Calculations on SiSe2 (space group C2221) with HSE06 yield a calculated direct band gap of 2.907 eV.

Calculations on LiCa2AsO (space group P4/mmm) (lattice fixed to that of LiCa2PO) with rMS-RPBEl yield a calculated direct band gap of 0.596 eV.

With r2SCAN+D4, we obtain for RbKGaF5 (space group Pmmm) a calculated direct band gap of 6.721 eV.

With HSE06, we obtain for BeZn4S5 (space group I-4m2) (under biaxial strain of +2.4% in the (001) plane) a calculated direct band gap of 3.625 eV, an E(ε) − E(0) of 6.727 meV/atom and an average in-plane stress (tensile positive) of 2.342 GPa.

Calculations on lithium tungsten oxide (Li2WO4) (space group Fd-3m) with r2SCAN yield a calculated direct band gap of 5.130 eV.

Calculations on delafossite AgAlO2 (space group R-3m) (at 12 GPa) with r2SCAN+rVV10 yield a calculated direct band gap of 3.241 eV.

Calculations on SrCa2Sb2 (space group P-3m1) with DD-RSH-CAM yield a calculated direct band gap of 2.390 eV.

Calculations on Al3PSb2 (space group I-4m2) (under biaxial strain of -1% in the (110) plane) with HSE06 yield a calculated direct band gap of 1.436 eV.

Calculations on ScGaAlN3 (space group I4mm) (-1.6% uniaxial strain along [001]) with PBE0 yield a calculated direct band gap of 2.726 eV.

Calculations on HgZn3Se4 (space group R3m) (lattice fixed to that of HgZn3S4) with DD-RSH-CAM yield a calculated direct band gap of 1.945 eV.

Calculations on beta-beryllia (+1% [001] uniaxial strain, lateral dimensions fixed) with r2SCAN0 yield a calculated direct band gap of 10.29 eV. Experimentally, unstrained BeO (wurtzite, P63mc) has a band gap of 10.6 eV.

With LDA, we obtain for KNa2BN2 (space group I4/mmm) a calculated direct band gap of 2.476 eV.

With HSE03, we obtain for Zn2SeTe (space group P-4m2) a calculated direct band gap of 1.765 eV. Experimentally, ZnSe0.5Te0.5 (alloy, F-43m) has a band gap of 2.3 eV.

With PBEsol, we obtain for In2Al3As3P2 (space group Imm2) (pressurized to 2 GPa) a calculated direct band gap of 1.143 eV.

With HSE06, we obtain for Nb2MoO8 (space group P1) (under biaxial strain of +0.8% in the (001) plane) a calculated direct band gap of 3.872 eV.

Calculations on zirconium(IV) molybdate (ZrMo2O8) (space group Pmn2_1) (uniaxial strain ε = -1% along [010]) with HSE06 yield a calculated direct band gap of 4.762 eV.

Calculations on Zn2CdHgS3Se (space group Pm) (under biaxial strain of +1.2% in the (001) plane) with LDA yield a calculated direct band gap of 0.347 eV.

Calculations on Ca2HgO3 (space group R-3m) with HSE06 yield a calculated direct band gap of 3.929 eV.

With LDA, we obtain for ScAlN2 (space group R3m) a calculated direct band gap of 2.670 eV.

Calculations on Au2GaAlO4 (space group Pmma) with DD-r2SCANH+SOC yield a calculated direct band gap of 1.579 eV.

Calculations on GaAl2As3 (space group C2221) with DD-r2SCANH+SOC yield a calculated direct band gap of 2.182 eV.

Calculations on Sc2GeSe4 (space group C2/m) with PBEsol yield a calculated direct band gap of 0.885 eV.

With HSE06, we obtain for NaAgF6 (space group R-3) (+2% uniaxial strain along [1-100], other dimensions held) a calculated direct band gap of 3.634 eV.

With AM05, we obtain for wurtzite boron nitride (uniaxial strain ε = -3% along [11-20]) a calculated direct band gap of 7.950 eV. Experiment gives BN (hexagonal (layered), P63/mmc) a smallest direct gap of 6.42 eV (film, 300 K, photocurrent excitation spectroscopy).